First-principles data

NbW2AlN4 (space group P3m1, trigonal) by LDA -> volume 11.5 Å³ per atom
Rb2SeCl6 (space group Fm-3m) by LDA -> calculated smallest direct gap 2.773 eV
BiSbTe5 (space group Cm, monoclinic), -1% uniaxial strain along [010] by PET-MAD-S 1.6+D3(BJ) (machine-learned potential) -> energy relative to the unstrained cell 0.474 meV/atom, uniaxial stress, positive in tension -0.422 GPa
Hg2SSe (space group Pmn21) by PET-OMat-S (machine-learned potential) -> shear modulus (Hill average) 15.25 GPa, Young's modulus (Hill average) 41.01 GPa, Poisson's ratio (Hill average) 0.345, longitudinal speed of sound in a polycrystal 2.954 km/s, transverse speed of sound in a polycrystal 1.438 km/s, elastic Debye temperature 156.8 K
scandium orthoaluminate (space group R32, rhombohedral) by HSE -> calculated band gap 6.34 eV
Ta3Sn (space group Pm-3n, cubic) by HSE12s -> calculated band gap 0.00 eV [expt.: band gap 0 eV (A15, a metal, no gap)]
dilithium peroxide (space group P-6m2, hexagonal), +1.5% shear strain between [0001] and [11-20] by r2SCAN0 -> calculated smallest direct gap 5.845 eV [expt.: unstrained LiO (P63/mmc): optical gap 3.0 eV (powder, 295 K, UV/Vis diffuse reflectance)]
MgZnO2 (space group P4/nmm, tetragonal), at 3 GPa by r²SCAN -> lattice constant a 2.982 Å, lattice constant c 8.433 Å, density 5.388 g/cm³, mean distance to the nearest neighbour 2.089 Å, shortest distance from Zn to its first shell of neighbours 2.109 Å, longest distance from Zn to its first shell of neighbours 2.135 Å
PbB2Se3S (space group C2, monoclinic) by GGA-PBEsol -> mean electronic relative permittivity 9.604, long-wavelength refractive index (mean over directions) 3.099
Ge6S2Se3Te (space group P2/m, monoclinic) by GGA-PBEsol -> lowest optical phonon at the zone centre (negative if imaginary) -100.0 cm⁻¹
Ba2Zn2Sb2O (space group P63/mmc, hexagonal) by r²SCAN -> mean electron mass 0.27 electron masses
Mg2Cd2SSe3 (space group P3m1, trigonal) by WC -> volume 26.2 Å³ per atom
Ti2TaLi (space group P4/mmm) by PET-OMat-S (machine-learned potential) -> volume 18.0 Å³ per atom
YAlGe (space group P-6m2, hexagonal) by GGA-PBEsol -> density of states within about 0.2 eV of the Fermi level 0.180 states/eV per atom, mean Fermi velocity 4.466 10⁵ m/s, Drude plasma energy (mean over directions) 2.374 eV, Drude plasma energy (along c) 2.344 eV, resistivity times mean free path, ρλ (mean over directions) 49.85 10⁻¹⁶ Ω m², resistivity times mean free path, ρλ (in the basal plane) 49.90 10⁻¹⁶ Ω m²
Ni4N (space group Pm-3m) by r²SCAN -> volume 10.1 Å³ per atom
B20 RuGe (space group P213), -2% uniaxial strain along [001] by r²SCAN -> lowest optical phonon at the zone centre (negative if imaginary) 117.6 cm⁻¹